DFT results

When ordered HgS0.75Te0.25 [P-4m2, no. 115] is calculated with GGA-PBEsol, the C44 is 15.23 GPa, the ν_H is 0.390, the polycrystalline P-wave velocity is 3.044 km s⁻¹, the polycrystalline transverse sound velocity is 1.295 km s⁻¹ and the θ_D^el is 144.4 K. We ran GGA-PBEsol on Cu2CdGeTe4 [I-42m] (at 1.5 GPa) and found that its atomic volume is 27.2 Å^3/atom. In the lab, KTaO3 (Pm-3m) shows a volume of 12.69 Å³/atom (298 K, diffraction). We ran r²SCAN on KTO [Cmmm, no. 65] and found that its atomic volume is 13.4 Å^3/atom. We ran SevenNet-0 (machine-learned potential) on Ti2Ru6B [Fm-3m, no. 225] and found that its bulk modulus B_0 is 237 GPa. We ran GGA-PBEsol on ZnIr2Ga [Fm-3m] and found that its calculated energy band gap is 0.00 eV. We ran mTASK on ordered Mg0.75Zn0.25O [C2/m, no. 12] (biaxial ε_∥ = +0.8%, (010) plane) and found that its calculated energy band gap is 5.30 eV. When Cu2HgSnSe2Te2 [C2, no. 5] is calculated with GGA-PBEsol, the bulk modulus B_0 is 56 GPa. We ran GGA-PBEsol on LaHf2Ni [P4/mmm, no. 123] (remark: doubtful) and found that its mean Fermi velocity ⟨v_F⟩ is 2.828 10⁵ m/s. We ran r2SCAN+D3(BJ)-ATM+SOC on CsMgAgS2 [Cmme, no. 67] and found that its calculated energy band gap is 2.72 eV. We ran r2SCAN+rVV10 on Sr2AgAuCu2Si4 [C222, no. 21] and found that its enthalpy of formation is -0.39 eV atom⁻¹. When Bi4As2S3 [P-3m1, no. 164] is calculated with HSE06+D3 (remark: without LO-TO splitting), the maximum zone-center phonon frequency (no LO-TO splitting) is 253 cm^-1. When Ba2LaBiO6 [Fm-3m, no. 225] is calculated with r²SCAN (remark: without LO-TO splitting), the maximum zone-center phonon frequency (no LO-TO splitting) is 695 cm^-1.